Computed values

With HSEsol, we obtain for KSnI2Br (space group Amm2, #38) (at p = 3 GPa) a calculated electronic band gap of 0.00 eV.
Calculations on Fe4Co3Pd (space group P4/mmm, #123) with PBE yield a volume of 12.1 A^3/atom.
Calculations on BiSb (bismuth antimonide) (space group R3m, #160) with PBE+D3(BJ) yield a volume of 32.9 A^3/atom.
Calculations on MnW2Si (space group Fm-3m, #225) with PBE (remark: not the ground state) yield a calculated electronic band gap of 0.00 eV.
With Tersoff (force field), we obtain for wurtzite SiGe (space group P63mc) (+1.6% biaxial strain in the (10-10) plane) a strain energy of 6.180 meV atom⁻¹ and a mean in-plane normal stress in the tension-positive convention of 2.843 GPa.
With r2SCAN+rVV10, we obtain for Ba2CuMoSe6 (space group I4/m) a magnetization M of 0.15 Bohr magnetons per atom.
Calculations on demicheleite-(Br) (BiSBr) (space group Pnma) (-4.5% biaxial strain in the (100) plane, other dimensions held) with r2SCAN+D4 yield a calculated minimum vertical band gap of 2.354 eV. Experiment gives BiSBr (Pnma) a smallest direct gap of 1.97 eV (nanostructure, diffuse reflectance).
Calculations on GeSi3O8 (space group C2, #5) (at p = 16 GPa) with SevenNet-l3i5 (machine-learned potential) yield a volume of 10.5 A^3/atom.